{"compound": "BiInTe₃", "space_group": "#160", "method": "DFT-PBEsol", "volume [Å³/atom]": 30.8}
{"compound": "Sc₂Rh₄ZnAl", "space_group": "#166", "method": "DFT-r2SCAN", "volume [Å³/atom]": 14.8}
{"compound": "chalcopyrite ZnSiAs2", "space_group": "I-42d", "system": "-2.4% biaxial strain in the (110) plane", "method": "PET-OMat-S+D3(BJ) (machine-learned potential)", "volume [Å³/atom]": 20.7}
{"compound": "InGa₂BP₄", "space_group": "#111", "method": "DFT-PBEsol", "volume [Å³/atom]": 18.8}
{"compound": "Cd₃Hg₃Se₅Te", "space_group": "#156", "method": "DFT-PBEsol", "volume [Å³/atom]": 29.6}
{"compound": "Zr₂VAg", "space_group": "#123", "method": "N12", "volume [Å³/atom]": 18.8}
{"compound": "Li2HgSiSe4", "space_group": "Pmn21", "method": "DFT-PBEsol", "volume [Å³/atom]": 23.8}
{"compound": "Cs₄Au₂BiP", "space_group": "#38", "method": "DFT-r2SCAN", "volume [Å³/atom]": 40.1}
{"compound": "Eu₂YAl₆Ge₆", "space_group": "#162", "method": "DFT-PBEsol", "volume [Å³/atom]": 20.9}
{"compound": "Ni₂SbPO₈", "space_group": "#44", "method": "DFT-HSE06", "volume [Å³/atom]": 9.5}
{"compound": "HfAuF₆", "space_group": "#225", "method": "PET-MAD-S 1.6 (machine-learned potential)", "volume [Å³/atom]": 19.4}
{"compound": "RuCuZn₂", "space_group": "#131", "method": "DFT-PBEsol", "volume [Å³/atom]": 12.8}
{"compound": "LaPd₂", "space_group": "#227", "method": "DFT (LDA)", "volume [Å³/atom]": 18.8}
{"compound": "NaAlSiO4", "space_group": "I-4", "system": "I-4 order with 100% unlike pairs", "method": "DFT-r2SCAN", "volume [Å³/atom]": 13.3, "expt.": "NaAlSiO4 (P32): volume 13.44 Å³/atom (300 K, diffraction)"}
{"compound": "AuAgBr5", "space_group": "C2/m", "method": "r²SCAN+D3(BJ)", "volume [Å³/atom]": 31.8}
{"compound": "DyCuPb", "space_group": "P63mc", "method": "DFT-r2SCAN", "volume [Å³/atom]": 22.6}
{"compound": "Co₇Ag", "space_group": "#187", "method": "EAM (force field)", "volume [Å³/atom]": 12.0}
{"compound": "CaSnC₂O₆", "space_group": "#148", "method": "DFT-r2SCAN", "volume [Å³/atom]": 13.2}
{"compound": "CaPdIn6", "space_group": "P4/mmm", "method": "DFT-r2SCAN", "volume [Å³/atom]": 25.4}
{"compound": "Na₂ScH₅", "space_group": "#123", "method": "DFT-r2SCAN", "volume [Å³/atom]": 16.0}
{"compound": "Cs2KVCl6", "space_group": "Fm-3m", "method": "DFT-r2SCAN", "volume [Å³/atom]": 30.7}
{"compound": "ScAg₅", "space_group": "#12", "method": "DFT-r2SCAN", "volume [Å³/atom]": 17.9}
{"compound": "ordered Mg₀.₄Zn₀.₄Cd₀.₂Se₀.₈Te₀.₂", "space_group": "#8", "system": "Cm order with 50% unlike pairs", "method": "PET-OMAD-S (machine-learned potential)", "volume [Å³/atom]": 26.2}
{"compound": "Ti₂V₄Pd₃", "space_group": "#42", "method": "SevenNet-l3i5 (machine-learned potential)", "volume [Å³/atom]": 14.8}
{"compound": "WGe₂", "space_group": "#139", "method": "DFT-r2SCAN", "volume [Å³/atom]": 15.1}
{"compound": "ordered HgS₀.₂₅Te₀.₇₅", "space_group": "#215", "method": "PBEsol+D3(BJ)", "volume [Å³/atom]": 31.4}
{"compound": "YTaN₂O", "space_group": "#26", "system": "at 10 GPa", "method": "DFT-HSE06", "volume [Å³/atom]": 11.9}
{"compound": "Ba3SrZn3H14", "space_group": "P31m", "method": "DFT-PBEsol", "volume [Å³/atom]": 13.1}
{"compound": "ReWCr10", "space_group": "P-1", "system": "+1% biaxial strain in the (001) plane", "method": "DFT-PBEsol", "volume [Å³/atom]": 12.0}
{"compound": "Ga2Al2Te5Se", "space_group": "P1", "method": "PET-OMat-S (machine-learned potential)", "volume [Å³/atom]": 31.9}
{"compound": "AlWTiHf₂N₅", "space_group": "#44", "system": "+1% uniaxial strain along [010]", "method": "PET-OMat-S (machine-learned potential)", "volume [Å³/atom]": 10.4}
{"compound": "MnSbS₂Br", "space_group": "#12", "system": "-1% biaxial strain in the (001) plane", "method": "DFT-r2SCAN", "volume [Å³/atom]": 23.3, "expt.": "unstrained MnSbS2Br (C2/m): volume 23.38 Å³/atom (diffraction)"}